DFT results

monoclinic YScSi$_{2}$O$_{7}$ (C2), +1.6% biaxial strain in (100), no Poisson relaxation / GW (G0W0 from PBE) / calculated smallest direct gap: 7.696 eV
Sr2Mn2ZnAs3 (I4mm) / r2SCAN (remark: not the ground state) / net moment: 0.81 μB per atom
WMoO6 (Pm), -2% biaxial strain in the (001) plane / LDA (remark: doubtful) / mean electron mass: 0.46 electron masses
HfZr2SnS8 (C2/m) / WC (remark: doubtful: it includes the strain energy of another functional's geometry) / energy of formation: -1.25 eV per atom
KEuHfWO6 (F-43m) / LAK / largest spin moment on one atom: 6.453 μB
hexagonal VNb$_{5}$N$_{6}$ (P-6m2), -2% equibiaxial strain in (11-20) / WC / density of states within about 0.4 eV of the Fermi level: 0.276 states/eV per atom
trigonal HgZn$_{5}$STe$_{5}$ (P3m1) / PET-MAD-S 1.6 (machine-learned potential) / lowest optical phonon at the zone centre (negative if imaginary): 21.84 cm⁻¹
Na2TaNbO6 (C2/c) / PBE (remark: doubtful) / mean electron mass: 2.50 electron masses
monoclinic Ni$_{3}$Ga$_{2}$Sn$_{2}$ (Cm), uniaxial strain ε = -1% along [100] / PBE / longest distance from Ni to its first shell of neighbours: 2.775 Å / mean transverse strain: 0.369 %
trigonal In$_{2}$AlN$_{3}$ (P-3m1), uniaxial strain ε = +1.2% along [11-20] / PBE / hole mass (harmonic mean over directions): 0.635 m_e
Cu (Im-3m) / PBE / density: 8.765 g/cm³ / mean distance to the nearest neighbour: 2.501 Å / lattice constant a: 2.888 Å / shortest distance from Cu to another atom: 2.501 Å [measured: Cu (fcc, Fm-3m): density 8.94 g/cm³]
tetragonal Mg$_{2}$CrIr$_{5}$B$_{2}$ (P4/mbm) / PBE / largest spin moment on one atom: 1.660 μB
rhombohedral ordered Ga$_{1.5}$Al$_{0.5}$O$_{3}$ (R3), uniaxial strain ε = +1.2% along [1-100] / PBEsol / energy relative to the unstrained cell: 1.180 meV/atom / uniaxial stress, positive in tension: 3.534 GPa
1T-hafnium disulfide (P-3m1), -3% equibiaxial strain in (0001) / PBE+D3(BJ) / volume: 20.5 Å³ per atom
cubic gadolinium dodecaboride (GdB$_{12}$) (Fm-3m), +2% axial strain along [110] at fixed cross-section / PBEsol / density of states within about 0.4 eV of the Fermi level: 0.089 states/eV per atom / spin polarisation near the Fermi level: -18.24 % / largest spin moment on one atom: 6.720 μB / energy relative to the unstrained cell: 4.880 meV/atom / uniaxial stress, positive in tension: 9.766 GPa
tetragonal CuSnO$_{2}$ (P4mm) / LDA / bulk modulus: 47 GPa
Ca2CdSnF8 (P4mm) / PET-MAD-S 1.6+D3(BJ) (machine-learned potential) / volume: 14.2 Å³ per atom
titanium nitride (TiN) / LDA (VWN) / density of states within about 0.2 eV of the Fermi level: 0.405 states/eV per atom / mean Fermi velocity: 7.283 10⁵ m/s
Mg3Hg3As2P (P-6) / PBE / density: 7.277 g/cm³ / mean distance to the nearest neighbour: 2.800 Å / lattice constant a: 7.306 Å / lattice constant c: 4.223 Å / mean distance from the Mg site to its 11 nearest neighbours: 3.133 Å
trigonal GaAl$_{2}$ (P-3m1) / PBE / lowest optical phonon at the zone centre (negative if imaginary): 61.58 cm⁻¹
orthorhombic Pb$_{3}$Si$_{5}$ (Pmm2) / r²SCAN+SOC / density of states within about 0.2 eV of the Fermi level: 0.218 states/eV per atom
tetragonal ordered NiSe$_{0.25}$Te$_{0.75}$ (P4mm) / PBE / density of states within about 0.2 eV of the Fermi level: 0.972 states/eV per atom
gallium nitride (GaN), uniaxial strain ε = +1% along [11-20] / PET-OMat-S (machine-learned potential) / energy relative to the unstrained cell: 1.151 meV/atom / uniaxial stress, positive in tension: 3.031 GPa
rhombohedral ordered Sn$_{0.125}$Si$_{0.875}$C (R3m) / PET-OMAD-S+D3(BJ) (machine-learned potential) / elastic constant C44: 125.8 GPa / Poisson's ratio (Hill average): 0.204 / Vickers hardness (empirical estimate): 22.92 GPa / longitudinal speed of sound in a polycrystal: 10.16 km/s / transverse speed of sound in a polycrystal: 6.197 km/s / elastic Debye temperature: 921.7 K
rhombohedral ordered MgS$_{0.8}$Se$_{0.2}$ (R3m) / PET-MAD-S 1.6 (machine-learned potential) (remark: without LO-TO splitting) / top optical phonon: 410 cm⁻¹
rhombohedral barium magnesium fluoride (BaMgF$_{4}$) (R-3m) / PBE / volume: 15.5 Å³ per atom [measured: BaMgF4 (Cmc21): volume 14.47 Å³/atom (150 K, diffraction)]
hexagonal YAlN$_{2}$ (P-6m2) / PBE (remark: without LO-TO splitting) / top optical phonon: 633 cm⁻¹
Ba2FeSnO6 (Fm-3m, No. 225) / PET-OMat-S (machine-learned potential) (remark: without LO-TO splitting) / top optical phonon: 606 cm⁻¹
orthorhombic Fe$_{2}$OSe (Cmmm), +1% equibiaxial strain in (001) / PBEsol / calculated band gap: 0.00 eV
cubic WRhCd$_{2}$ (Fm-3m), at the lattice parameters of MnRhCd$_{2}$ / PBE / calculated band gap: 0.00 eV
TaPF (P3m1), +1% uniaxial strain along [1-100] / LDA / density of states within about 0.2 eV of the Fermi level: 0.636 states/eV per atom / mean Fermi velocity: 3.821 10⁵ m/s / energy relative to the unstrained cell: 0.739 meV/atom / uniaxial stress, positive in tension: 1.410 GPa
In8PAs7 (R3), +0.75% uniaxial strain along [1-100] / PET-OMat-S+D3(BJ) (machine-learned potential) / volume: 25.5 Å³ per atom